| formula | space group | case | expt. | method | remark | result |
|---|---|---|---|---|---|---|
| rhombohedral Cd2InSbO6 | #146 | - | - | SCAN | - | hole conductivity effective mass (directional harmonic mean) 2.358 m_e |
| tetragonal HfZr4Cu | #123 | - | - | r2SCAN | - | D(E) averaged from about 0.2 eV below to about 0.2 eV above EF 1.119 states/eV per atom |
| trigonal HgTe | #154 | +2.4% shear strain between [11-20] and [0001] | - | r2SCAN | - | E_strained − E_unstrained 0.885 meV/atom; shearing stress 0.357 GPa |
| trigonal SrPbSO6 | #149 | on the lattice of SrGeSO6 | - | r2SCAN | without LO-TO splitting | highest phonon wavenumber at q = 0 (without LO–TO splitting) 817 1/cm |
| trigonal Zr2VC2N | #164 | - | - | HSE06 | - | calculated energy gap 0.00 eV |
| WZ AlAs | - | at 4 GPa | AlAs (F-43m) at ambient pressure: volume = 22.67 Å³/atom (diffraction) | PET-OMat-S+D3(BJ) (machine-learned potential) | - | mean atomic volume 21.7 Å³/atom |
| tetragonal In2AlNAs2 | #119 | - | - | r2SCAN | without LO-TO splitting | highest phonon wavenumber at q = 0 (without LO–TO splitting) 432 1/cm |
| trigonal LaYZn2In2 | #164 | - | - | PBEsol | - | D(E) averaged from about 0.2 eV below to about 0.2 eV above EF 0.619 states/eV per atom; polycrystalline shear modulus in the Voigt-Reuss-Hill approximation 44.58 GPa; modulus of elasticity (Hill average) 109.5 GPa; elastic constant C11 141.8 GPa; elastic constant C12 43.27 GPa; elastic constant C13 42.96 GPa |